Computed values

DFT-LDA run on HfSi2N4 [I-42d] finished: computed band gap Eg = 3.1 eV
SevenNet-0 (machine-learned potential) run on Cs12O2Br5Cl3 [R32] finished: mean atomic volume = 44 A^3/atom
GGA-PBE run on CoCuAl2(100) surface [Pmn2_1], 4.1 Å slab (remark: doubtful: it includes the strain energy of another functional's geometry) finished: E_surf = 1.3 J/m²
GGA-PBEsol run on InAl2As3 [P3m1] finished: a = 4.107 Å, c = 10.07 Å
MACE-MPA-0 (machine-learned potential) run on ZnAl2 [P-3m1], (10-10) surface, 14.5 Å film finished: E_surf = 0.8 J/m²
PET-OMat-S (machine-learned potential) run on MoReSn2S8 [Pmm2], Bi substituting for Sn (site 2 of 2), 1 in 4 (remark: doubtful: it includes the strain energy of another functional's geometry) finished: energy of substitution = 0.7 eV
r²SCAN run on MgH2WO5 [P-1] (remark: doubtful) finished: me* = 3.92 m0
r²SCAN run on SrZn3Cu2 [P6/mmm] finished: mean atomic volume = 17 A^3/atom
DFT-LDA run on Pb3Ti2SnO9 [P4mm], neutral H interstitial, 30-atom cell (remark: doubtful: the moment doesn't fit the electron count, so bands are partly filled on this k-mesh) finished: net spin magnetization integrated over the cell = 0.624 μB, largest local spin magnetic moment μ_spin = 0.220 μB
GGA-PBE run on MgCd2Te3(11-20) surface [P3m1], 7.0 Å slab finished: electron affinity χ = 3.7 eV
SevenNet-0 (machine-learned potential) run on LaFe2Si2 [I4/mmm], (100) surface, 8.1 Å film finished: E_surf = 1.4 J/m²
r²SCAN run on BaFe2PAs [I4mm], strontium dopant on a barium site, 1 out of 5 finished: a = 3.845 Å, c = 12.41 Å, mean distance between the dopant and its 22 nearest neighbours = 3.629 Å, per-atom volume change ΔV/V0 = -1.299 %
LAK run on PbSi2N4 [I-42d], Sb substituting for Pb, 1 in 4 finished: computed widest gap in the density of states around EF = 0.994 eV, computed electronic gap between occupied and empty levels = 0.000 eV
GGA-PBE run on rock-salt InP [Fm-3m] finished: E_form = 0.0 eV per atom [experiment: InP (F-43m): formation enthalpy = -88.7 kJ/mol (298 K)]
GGA-PBEsol run on Fe2Co3Ni3 [P-4m2], aluminum dopant on a cobalt site (next to 2 Co, 4 Fe and 6 Ni), 1 out of 12 finished: a = 3.503 Å, c = 6.945 Å, mean distance between the dopant and its 12 nearest neighbours = 2.500 Å, per-atom volume change ΔV/V0 = 0.661 %
PBEsol+D3(BJ) run on rock-salt SrS [Fm-3m] finished: computed band gap Eg = 2.4 eV [experiment: band gap = 4.1 eV]